At the r2SCAN level, zinc-blende HgSe (space group F-43m) (+1% biaxial strain in the (110) plane) shows a theoretical density of 7.781 g cm⁻³, a mean distance to the closest neighbouring atom of 2.686 Å, a minimum first-shell distance around Se of 2.686 Å, a maximum first-shell bond length around selenium of 2.687 Å and a perpendicular strain ε⊥ along the (110) normal of -1.053 %. Measurements on unstrained HgSe (cubic, F-43m) find a density of 8.21 g/cm³ (298 K). According to r2SCAN, Ti2CP (space group P63/mmc) has a theoretical density of 4.567 g cm⁻³, a mean distance to the closest neighbouring atom of 2.261 Å, a cell parameter a of 3.198 Å, a lattice parameter c of 11.39 Å and an average distance from the Ti site to its 3 nearest neighbors of 2.181 Å. According to PBEsol, monoclinic BiSb5As3Se3 (space group Cm, No. 8) has a theoretical density of 7.078 g cm⁻³, a mean distance to the closest neighbouring atom of 2.883 Å, a cell parameter a of 6.775 Å, a lattice parameter b of 12.63 Å, a lattice parameter c of 7.501 Å and a lattice angle β of the conventional cell of 110.7 °. According to r2SCAN, rhombohedral Pb3Be2S5 (space group R-3m, No. 166) has a theoretical density of 6.537 g cm⁻³, a mean distance to the closest neighbouring atom of 2.649 Å, a cell parameter a of 3.761 Å, a lattice parameter c of 49.77 Å and an average distance from the Be site to its 6 nearest neighbors of 2.478 Å. At the r2SCAN level, tetragonal BaAuSn3 (space group I4mm, No. 107) shows a theoretical density of 8.017 g cm⁻³, a mean distance to the closest neighbouring atom of 2.962 Å, a cell parameter a of 5.060 Å, a lattice parameter c of 11.17 Å and an average distance from the Au site to its 5 nearest neighbors of 2.785 Å. Experiment gives it a = 4.997, c = 11.111 Å (293 K, diffraction). At the PBEsol level, monoclinic FrAu3SeS (space group Cm, No. 8) shows a theoretical density of 8.574 g cm⁻³, a mean distance to the closest neighbouring atom of 2.581 Å, an average distance d_avg from Se to the 3 nearest atoms of 2.436 Å and an average distance d_avg from S to the 3 nearest atoms of 2.324 Å. According to rVV10, Ni3Se5O (space group R3) has a theoretical density of 6.149 g cm⁻³, a mean distance to the closest neighbouring atom of 2.231 Å, a cell parameter a of 6.020 Å, a lattice parameter c of 15.15 Å, an average distance d_avg from O to the 3 nearest atoms of 2.011 Å and an average distance d_avg from Se to the 3 nearest atoms of 2.421 Å. At the r2SCAN level, HfMoNi2Ge4 (space group P4mm) shows a theoretical density of 9.485 g cm⁻³, a mean distance to the closest neighbouring atom of 2.510 Å, a cell parameter a of 3.677 Å, a lattice parameter c of 8.838 Å and an average distance from the Mo site to its 12 nearest neighbors of 2.797 Å. According to r2SCAN, Ca2PdGe (space group Amm2) has a theoretical density of 4.284 g cm⁻³, a mean distance to the closest neighbouring atom of 2.740 Å, a cell parameter a of 4.434 Å, a lattice parameter b of 4.509 Å, a lattice parameter c of 10.05 Å and an average distance from the Ca site to its 13 nearest neighbors of 3.442 Å. At the r2SCAN level, Cs2LiTlCl6 (space group Fm-3m) (+0.5% biaxial strain in the (001) plane) shows a theoretical density of 4.005 g cm⁻³, a mean distance to the closest neighbouring atom of 2.819 Å, a minimum first-shell distance around Li of 2.587 Å, a maximum first-shell bond length around lithium of 2.637 Å and a perpendicular strain ε⊥ along the (001) normal of -0.469 %. According to r2SCAN, trigonal Zr6CN5 (space group P-31m, No. 162) has a theoretical density of 7.123 g cm⁻³, a mean distance to the closest neighbouring atom of 2.298 Å, a cell parameter a of 5.545 Å, a lattice parameter c of 5.510 Å and an average distance from the Zr site to its 6 nearest neighbors of 2.305 Å. According to r2SCAN, trigonal Hf2Ti3VN6 (space group P-3m1, No. 164) has a theoretical density of 8.725 g cm⁻³, a mean distance to the closest neighbouring atom of 2.146 Å, a cell parameter a of 3.065 Å, a lattice parameter c of 14.87 Å and an average distance from the V site to its 6 nearest neighbors of 2.113 Å.